Calculated properties

Compound; Space group; System; experiment; Functional; Remark; Result
ReMn2Si; Fm-3m, cubic; -; -; LDA; -; mean atomic volume 11 Å³/atom
KLaSn2O6; P4/mmm; +1% biaxial strain in the (001) plane; -; PBEsol; -; computed band gap Eg 1.3 eV
AsNbSe4; Cmmm, orthorhombic; -; -; PBE; -; mean atomic volume 25 Å³/atom
YScIn2N4; Pm, monoclinic; +3% isotropic strain within the (001) plane; -; LAK; -; computed band gap Eg 1.6 eV
SnCdSeTe; R3m, rhombohedral; keeping the SnGeSeTe lattice; -; rVV10; -; "D(E) averaged from about 0.2 eV below to about 0.2 eV above EF 0.143 states/eV per atom; ⟨vF⟩ 4.811 10⁵ m/s"
Cd5HgSe6; P-3m1, trigonal; -; -; MACE-MPA-0 (machine-learned potential); -; mean atomic volume 24 Å³/atom
Si6C5Ge; P3m1, trigonal; -; -; rev-vdW-DF2; -; E_form -0.1 eV/atom
luzonite Al0.25Ga0.75As; P-43m, cubic; -; -; LDA; -; mean atomic volume 22 Å³/atom
Na2HgO2; I4/mmm; -; -; PET-OMat-S (machine-learned potential); without LO-TO splitting; highest phonon wavenumber at q = 0 (without LO–TO splitting) 612 cm^-1
VCr2Re9B4; Amm2, orthorhombic; -; -; PBE; -; E_form -0.2 eV/atom
HfCl4; P2/c, monoclinic; ε_[001] = -1%, uniaxial; -; HSE06@PBE; -; computed minimum direct energy gap 5.417 eV
MgZn3S3Se; Pm; -; -; revPBE; -; electron band mass 0.18 m₀
AsSbSTe2; -; 2D sheet, biaxially strained in plane by -1.5%; -; PBE+D3(BJ); doubtful; conduction band minimum below the vacuum level 4.9 eV
CdSiAsCl; P3m1, trigonal; at 4 GPa; -; rev-vdW-DF2; -; (V − V0)/V0 -8.536 %
ordered In0.2Ga0.8Sb; Cm, monoclinic; -; -; LDA; -; mean atomic volume 29 Å³/atom
TaSi; P6_3/mmc, hexagonal; -; -; LDA; -; mean atomic volume 20 Å³/atom
KYAlTaO6; P4mm, tetragonal; -; -; MACE-MPA-0 (machine-learned potential); -; mean atomic volume 12 Å³/atom
Ti3ReS8; P-6m2, hexagonal; at 0.5 GPa; -; PBE; -; net magnetization 0.0 μB per atom
clinopyroxene-type LiVO3; -; ε_[001] = +1.5%, uniaxial; -; PBEsol; -; "d_max from Li to its first coordination shell 2.293 Å; avg. transverse strain εT -0.543 %"
MoO3; -; 2D sheet, biaxially strained in plane by +1.2%; -; PBE; -; computed minimum direct energy gap 2.753 eV
AcCl3; P63/m; -; -; r2SCAN; -; εs 8
HfWTi2O8; Imm2, orthorhombic; -; -; r2SCAN; -; d_max from Ti to its first coordination shell 2.022 Å
B20 MnSi; P213; -1% biaxial strain in the (001) plane; unstrained MnSi (P213): saturation moment per atom 0.2 μB (magnetization measurement); PBE; -; net magnetization 0.5 μB per atom
NbP; I4_1md, tetragonal; at 4 GPa; NbP (I41md) at ambient pressure: highest zone-centre phonon 391 cm⁻¹ (single crystal, Raman at room temperature); PET-OMAD-S+D3(BJ) (machine-learned potential); without LO-TO splitting; highest phonon wavenumber at q = 0 (without LO–TO splitting) 419 cm^-1
Ta5C3; P6_3/mcm, hexagonal; -; -; PBEsol; without LO-TO splitting; highest phonon wavenumber at q = 0 (without LO–TO splitting) 556 cm^-1
Sn2RuTaO6; Fm-3m; -; -; SevenNet-l3i5 (machine-learned potential); without LO-TO splitting; highest phonon wavenumber at q = 0 (without LO–TO splitting) 815 cm^-1
PtNiGeSi; Pm, monoclinic; at 15 GPa; -; optB88-vdW; -; mean atomic volume 14 Å³/atom
ordered K0.5Li0.5NbO3; R3, rhombohedral; -; -; PBEsol0; -; computed minimum direct energy gap 4.832 eV
w-BN; -; ε_[0001] = +3%, uniaxial; -; SevenNet-l3i5 (machine-learned potential); -; "strain energy 12.38 meV atom⁻¹; longitudinal stress in uniaxial tension (+) or compression (−) 21.70 GPa"
HfO2; Pbca, orthorhombic; +0.8% isotropic strain within the (001) plane; "HfO2 (Pbca): a = 5.06, b = 10.017, c = 5.228 Å (diffraction, on the paper's own axes); unstrained HfO2 (phase not stated): density 10.108 g/cm³ (X-ray diffraction)"; PBE; -; "a 5.214 Å; lattice parameter b 5.359 Å; c 10.13 Å; mass per unit volume 9.880 g/cc; ⟨dNN⟩ 2.105 Å; shortest Hf–neighbor distance in the first coordination shell 2.060 Å"
In3Ga3As5Sb; Cm; -; -; r2SCAN; -; computed band gap Eg 0.0 eV
Zn; P6/mmm, hexagonal; -; -; LDA; -; "D(E) averaged from about 0.2 eV below to about 0.2 eV above EF 0.308 states/eV per atom; ⟨vF⟩ 12.35 10⁵ m/s"